tetragonal Ag1 Al1 O4 Si1 (I-4), using the AgAlGeO₄ cell parameters by HSE06 hybrid DFT → calculated E_g^dir 3.270 eV
monoclinic Mo1 O4 Pt1 (P2/c) by r2SCAN meta-GGA → density of states within about 0.4 eV of the Fermi energy 0.391 states/eV per atom
monoclinic Mg4 Se1 Te4 Zn1 (Cm), +1.5% equibiaxial strain in (001) by HSE06 hybrid DFT → largest Zn–ligand distance in the first coordination shell 2.705 Å, out-of-plane strain normal to (001) -1.628 %
Y3PbC (Pm-3m), -1.6% biaxial strain in the (110) plane by DFT (PBEsol) → V/N 22.4 A^3/atom
monoclinic Ca1 Cu2 S1 Si1 Te3 (Pc) by HSE06 hybrid DFT → lowest photon energy hν with α ≥ 10 μm⁻¹ 2.702 eV, reflectivity at 589 nm 26.01 %, index of refraction at 589 nm 3.082, extinction coefficient at 589 nm 0.000, index of refraction at 193 nm 2.168, extinction coefficient at 193 nm 1.822
rhombohedral Ni2 O6 Sn1 Zr1 (R3), AFM stacking of FM (0001) layers by DFT (PBEsol) → V/N 10.9 A^3/atom
ScTiPbN (P-3m1) by DFT (PBEsol) → formation energy from the elements -1.19 eV per atom
trigonal Al3 Co5 (P3m1), using the Cu₅Al₃ cell parameters by DFT (PBEsol) → magnetic moment 0.83 μ_B/atom
rhombohedral Ag1 I1 O2 Sr2 (R-3m), using the Sr₂AgO₂Br cell parameters by DFT (PBEsol) → m_e* 0.79 m_e
orthorhombic In1 Pd2 Pt3 (Fddd), -3% equibiaxial strain in (001) by r2SCAN meta-GGA → calculated bandgap energy 0.00 eV
triclinic Cu2 Ga2 S1 Se2 Te1 (P1) by DFT (PBEsol) → orientationally averaged effective hole mass (harmonic average) 0.149 m_e
orthorhombic Co1 Ni1 Pd4 Sn2 (Pmmm) by MS1 → magnetic moment 0.21 μ_B/atom
orthorhombic Nb3 Pd1 Ta2 (Cmmm) by HSE06 hybrid DFT → V/N 17.4 A^3/atom
monoclinic S2 Sb1 Sn1 Y4 (P2/m), -2.4% equibiaxial strain in (010) by HSE06 hybrid DFT → density of states within about 0.2 eV of the Fermi energy 0.249 states/eV per atom, strain energy 12.98 meV atom⁻¹, mean in-plane normal stress in the tension-positive convention -3.565 GPa
2H-WTe₂ (P6₃/mmc), at a pressure of 1 GPa by HSE06 hybrid DFT → calculated bandgap energy 1.17 eV; vs experimental value: WTe2 (6-layer polytype, Pmn21): band gap = 0.03 eV (film, doped, 2 layers, 10 K, ARPES)
Ti5Rh4Al (P4/mmm) by DFT (PBEsol) → formation energy from the elements -0.65 eV per atom
cubic Mn1 Mo1 Ru1 Zn1 (F-43m), using the MoMnFeZn cell parameters by r2SCAN meta-GGA → density of states within about 0.2 eV of the Fermi energy 0.873 states/eV per atom, average Fermi velocity 3.094 10⁵ m/s, DOS spin polarization near E_F 12.97 %, maximum site-projected spin moment 3.336 Bohr magnetons
Ag2Si3 (P-3m1) by PET-OMAD-S (machine-learned potential) → V/N 17.8 A^3/atom
wurtzite ZnO, strained +1.5% in shear between [11-20] and [1-100] by DFT (PBEsol) → m_e* 0.14 m_e; vs experimental value: unstrained ZnO (P63mc): electron mass = 0.27 m_e (mean value)
tetragonal Au1 Ni2 Pd9 (P4/mmm), at a pressure of 9 GPa by EAM (force field) → V/N 13.8 A^3/atom
tetragonal Ag2 Mg1 Sc1 (P4/mmm) by DFT (PBEsol) → C13 69.29 GPa, C33 101.2 GPa, C44 48.02 GPa, Poisson's ratio from the Hill-averaged bulk and shear moduli 0.327, polycrystalline longitudinal sound velocity 4.325 km s⁻¹, S-wave velocity of the polycrystalline material 2.192 km s⁻¹
Mg2Cd3InCu2 (C222) by MS-B86bl → density of states within about 0.2 eV of the Fermi energy 0.303 states/eV per atom
orthorhombic Ba1 Ni1 O2 (Cmcm), +2.4% equibiaxial strain in (100) by AK13 (remark: doubtful) → m_e* 2.23 m_e
monoclinic Co5 Mo1 Ta1 W1 (Cm), using the WTaMoRu₅ cell parameters by HSE06 hybrid DFT (remark: doubtful) → magnetic moment 1.26 μ_B/atom